At the GGA-PBEsol level, Fe4WNb (space group #186) shows a G of 132 GPa and an elastic modulus of 340 GPa.
According to r²SCAN, SrO (space group P63/mmc) has a G of 49 GPa and an elastic modulus of 124 GPa. As measured, SrO (Fm-3m) has a shear modulus of 58.7 GPa and a Young's modulus of 146.9 GPa (240 K, Hill average of single-crystal elastic constants).
According to r²SCAN, Pd2BaSi2 (space group #139) has a G of 28 GPa and an elastic modulus of 73 GPa.
At the r²SCAN level, Pd2RuFe (space group #139) shows a G of 80 GPa and an elastic modulus of 211 GPa.